{"compound": "FeAg", "space_group": "R-3m", "system": "+0.8% biaxial strain in the (10-10) plane", "method": "DFT (PBE)", "cell volume per atom [Å^3/atom]": 15}
{"compound": "Ru2Br3I3", "space_group": "Amm2", "system": "+1.2% biaxial strain in the (100) plane", "method": "rev-vdW-DF2", "average DOS within approximately ±0.2 eV of the Fermi level [states/eV per atom]": 0.780}
{"compound": "LuF3", "space_group": "#164", "system": "+3% shear strain between [1-100] and [11-20]", "method": "PBEsol+D3(BJ)", "energy difference ΔE with respect to the unstrained lattice [meV/atom]": 2.307, "shear component of the stress tensor [GPa]": 1.847}
{"compound": "MgMnS2", "space_group": "#12", "method": "DFT-LDA", "calculated E_g [eV]": 0.9}
{"compound": "elpasolite Cs2LiLaCl6", "system": "at 1 GPa", "method": "PBEsol+D3(BJ)", "remark": "without LO-TO splitting", "top zone-centre optical mode [cm^-1]": 330}
{"compound": "GeBi2Sb2Te7", "space_group": "#156", "system": "+1.5% biaxial strain in the (0001) plane", "method": "DFT-LDA", "cell volume per atom [Å^3/atom]": 31}
{"compound": "hexagonal Li3P", "space_group": "#194", "method": "MACE-MPA-0+D3(BJ) (machine-learned potential)", "cell volume per atom [Å^3/atom]": 14, "experimental value": "volume = 14.63 Å³/atom (167 K, diffraction)"}
{"compound": "Al2Cu", "space_group": "P-3m1", "system": "-2% biaxial strain in the (0001) plane", "method": "DFT (PBE)", "average DOS within approximately ±0.2 eV of the Fermi level [states/eV per atom]": 0.217, "mean Fermi speed [10⁵ m/s]": 10.89}